Computed values

Cd2SnGeN4 (space group I-4) by GGA-PBEsol → shear modulus (Hill average) 58.02 GPa, Young's modulus (Hill average) 153.3 GPa, elastic constant C11 197.3 GPa, elastic constant C12 117.0 GPa, elastic constant C13 122.4 GPa
Tl4SbBi3 (space group P-43m) by PET-OMAD-S (machine-learned potential) → shear modulus (Hill average) 10.08 GPa, Young's modulus (Hill average) 27.33 GPa, elastic constant C11 39.53 GPa, elastic constant C12 27.77 GPa, elastic constant C44 14.46 GPa, Poisson's ratio (Hill average) 0.356
Ag5BiF8 (space group C2/m) by r²SCAN → shear modulus (Hill average) 6.01 GPa, Young's modulus (Hill average) 17.16 GPa, Poisson's ratio (Hill average) 0.428, longitudinal speed of sound in a polycrystal 2.684 km/s, transverse speed of sound in a polycrystal 0.954 km/s
ordered GeS0.6Se0.4 (space group R-3m) by r²SCAN → shear modulus (Hill average) 49.06 GPa, Young's modulus (Hill average) 117.8 GPa, elastic constant C11 125.2 GPa, elastic constant C12 30.08 GPa, elastic constant C13 41.87 GPa, elastic constant C33 112.4 GPa
AgGaAl5 (space group P4/mmm) by MACE-MPA-0 (machine-learned potential) → shear modulus (Hill average) 14.86 GPa, Young's modulus (Hill average) 41.67 GPa, elastic constant C11 89.92 GPa, elastic constant C12 60.82 GPa, elastic constant C13 60.27 GPa, elastic constant C33 93.60 GPa
TiCr2SiC4 (space group P3m1) by SevenNet-0 (machine-learned potential) (remark: doubtful: it relaxed to a cell whose proportions differ from the given one's by over 8%) → shear modulus (Hill average) 31.48 GPa, Young's modulus (Hill average) 90.26 GPa, elastic constant C11 274.9 GPa, elastic constant C12 170.8 GPa, elastic constant C13 220.0 GPa, elastic constant C33 293.7 GPa
Al2O3 (space group R-3) by PET-OMAD-S (machine-learned potential) → shear modulus (Hill average) 128.0 GPa, Young's modulus (Hill average) 314.8 GPa, elastic constant C11 447.0 GPa, elastic constant C12 120.3 GPa, elastic constant C13 76.46 GPa, elastic constant C33 332.9 GPa [measured: Al2O3 (R-3c): shear modulus = 165.3 GPa; Al2O3 (phase not stated): Young's modulus = 380 GPa (fiber)]
Zn4SnSiO8 (space group F-43m) by rigid-ion Morse (force field) → shear modulus (Hill average) 51.73 GPa, Young's modulus (Hill average) 139.6 GPa, elastic constant C11 188.8 GPa, elastic constant C12 136.9 GPa, elastic constant C44 81.92 GPa, Poisson's ratio (Hill average) 0.349